Simulation summary

AcThBiTe [P4/mmm] | r2SCAN | volume per atom 35.9 Å3/atom
Fe₆CN₂ [C2/m] | r2SCAN | volume per atom 10.0 Å3/atom
Ba₃HfO₅ [Pmm2] | r2SCAN | volume per atom 18.0 Å3/atom
K₂Lu₃Zn₆Ge₄ [P3̄m1] | PBEsol | volume per atom 21.6 Å3/atom
YbAuSb [P6₃mc] | PBEsol | volume per atom 23.2 Å3/atom [lab value: volume 23.99 Å³/atom (diffraction)]
LiInI [P1̄] | r2SCAN | volume per atom 29.9 Å3/atom
LiMgGa [P6₃/mmc] | r2SCAN | volume per atom 17.5 Å3/atom
mercury gallium telluride [Pc] | r2SCAN | volume per atom 32.7 Å3/atom
CdAlCl4 [P-1] | r2SCAN+D4 | volume per atom 27.5 Å3/atom
BaIn₂Cl₆ [R3̄] | PBEsol | volume per atom 37.7 Å3/atom
TlPbI3 [Cmcm] | rev-vdW-DF2 | volume per atom 41.1 Å3/atom [lab value: volume 40.81 Å³/atom (diffraction)]
HgNb₂O₆ [C2/m] | r2SCAN+D4 | volume per atom 13.5 Å3/atom
dipotassium tetrabromozincate [P2₁/m] | r2SCAN+rVV10 | volume per atom 32.0 Å3/atom [lab value: volume 33.26 Å³/atom (291 K, diffraction)]
ThBeSi [P63/mmc] | r2SCAN+rVV10 | volume per atom 19.0 Å3/atom
Li₂MgO₂ [P3̄m1] | r2SCAN | volume per atom 8.4 Å3/atom
Nb5V4S [Amm2] | r2SCAN | volume per atom 16.0 Å3/atom
cesium hexachloroplutonate(IV) [P3̄m1] | r2SCAN+rVV10 | volume per atom 31.4 Å3/atom [lab value: volume 32.26 Å³/atom (diffraction)]
Tb3AlSi3O12 [Ia-3] | r2SCAN | volume per atom 11.2 Å3/atom
KZn2O(BO3) [R3] | r2SCAN | volume per atom 14.2 Å3/atom
RbAlS₂ [C2/c] | HSE06 | volume per atom 29.3 Å3/atom
AlPN2 [Pmn21] | r2SCAN | volume per atom 12.9 Å3/atom
barium dibromide [P6̄] | r2SCAN+rVV10 | volume per atom 33.4 Å3/atom [lab value: BaBr2 (Pnma): volume 33.90 Å³/atom (diffraction)]
BeCH₄Br₂ [Aem2] | r2SCAN+D3 | volume per atom 15.8 Å3/atom
BaSnS2 [Cc] | r2SCAN+rVV10 | volume per atom 29.5 Å3/atom [lab value: BaSnS2 (P21/c): volume 28.57 Å³/atom (diffraction)]
Li₂PNS₂ [Cmc2₁] | r2SCAN | volume per atom 15.8 Å3/atom
orthorhombic tungsten diphosphide | r2SCAN | volume per atom 14.8 Å3/atom [lab value: volume 14.64 Å³/atom (diffraction)]
YTiB4 [P6/mmm] | r2SCAN | volume per atom 10.2 Å3/atom
K₂AlBiH₂ [Imm2] | r2SCAN | volume per atom 25.4 Å3/atom
Ti2Nb3Ga3 [I4/m] | r2SCAN | volume per atom 16.6 Å3/atom
Ca2CuO3 [Immm] | rev-vdW-DF2 | volume per atom 12.4 Å3/atom [lab value: volume 12.56 Å³/atom (diffraction)]
KNa₂B₃O₆ [P1̄] | r2SCAN | volume per atom 12.3 Å3/atom
ferroelectric sodium nitrite | r2SCAN | volume per atom 12.9 Å3/atom [lab value: volume 13.00 Å³/atom (30 K, diffraction)]